Computed values

Within hybrid DFT (HSE06), K2La2Ti3O10 (I4/mmm) is found to have a calculated smallest direct gap of 3.75 eV.
HgPdS2 (C2/m) was studied in DFT (r2SCAN), where its calculated smallest direct gap equals 1.57 eV.
Within r²SCAN+U+rVV10, OsFeCl8 (Cmcm) is found to have a calculated smallest direct gap of 1.09 eV.
Within hybrid DFT (HSE06), sodium hexachloroniobate(V) (P312) is found to have a calculated smallest direct gap of 3.44 eV.
Within r²SCAN+U, strontium manganese trioxide (P63/mmc) is found to have a calculated smallest direct gap of 2.71 eV. Experimentally, SrMnO3 (4H hexagonal perovskite, P63/mmc) has a band gap of 2.5 eV (film, UV-Vis transmission).
Within r²SCAN+U, FeCuCl4 (I-4) is found to have a calculated smallest direct gap of 0.88 eV.
Within hybrid DFT (HSE06), Cs2OHBr (P21/m) is found to have a calculated smallest direct gap of 5.17 eV.
MgNaRb3TeO6 (C2) was studied in hybrid DFT (HSE06), where its calculated smallest direct gap equals 4.51 eV.
YbSbO4 (I41md) was studied in hybrid DFT (HSE06), where its calculated smallest direct gap equals 2.76 eV and its mass density equals 7.69 g cm⁻³.
Within HSEsol, ScZn3RbS5 (R3m) is found to have a calculated smallest direct gap of 3.25 eV, a mass density of 3.84 g cm⁻³ and an E_hull (compound itself excluded from the hull) of 31 meV atom⁻¹.
Na3SbTe4 (I-43m) was studied in hybrid DFT (HSE06), where its calculated smallest direct gap equals 0.41 eV.
WSb2O6 (Pc) was studied in hybrid DFT (HSE06), where its calculated smallest direct gap equals 3.04 eV, its calculated band-gap energy (incl. SOC) equals 2.92 eV, its mass density equals 6.68 g cm⁻³ and its E_hull (compound itself excluded from the hull) equals -4 meV atom⁻¹. As measured, WSb2O6 (tungstibite, P21212) has a density of 6.9 g/cm³ (single crystal). As measured, WSb2O6 (P-1) has a band gap of 2.42 eV (nanostructure, UV-vis absorption edge of a suspension) and a band gap of 2.38 eV (nanostructure, UV-vis absorption edge of a suspension).
CsHgIrF6 (Imma) was studied in hybrid DFT (HSE06), where its calculated smallest direct gap equals 2.44 eV.
Within r²SCAN+rVV10, PaON (Pnma) (no spin) is found to have a calculated smallest direct gap of 1.73 eV.
Sc3Hg2K3O8 (P-1) was studied in hybrid DFT (HSE06), where its calculated smallest direct gap equals 3.73 eV.
Tm4N2S3 (C2/m) was studied in hybrid DFT (HSE06) (remark: 4f levels left out), where its calculated smallest direct gap equals 2.40 eV.